First-principles data

Task: estimate the LDA result for boron nitride (space group P-6m2) (biaxially strained by +2% in the (0001) plane).
Answer: V/N 9.1 Å3/atom
Experiment gives unstrained BN (F-43m) a volume of 5.91 Å³/atom (diffraction).

Q: What does HSE06+D3(BJ) give for ordered Cd<sub>0.5</sub>Zn<sub>0.5</sub>O (space group P3m1)?
A: The computed band gap is 1.18 eV.

Q: What does rSCAN give for gold silver oxide (AuAgO) (space group F-43m)?
A: The computed band gap is 0.00 eV.

Task: estimate the GGA-PBE result for strontium zirconium titanium oxide (Sr<sub>2</sub>ZrTiO<sub>6</sub>) (space group Pmm2).
Answer: computed band gap 2.56 eV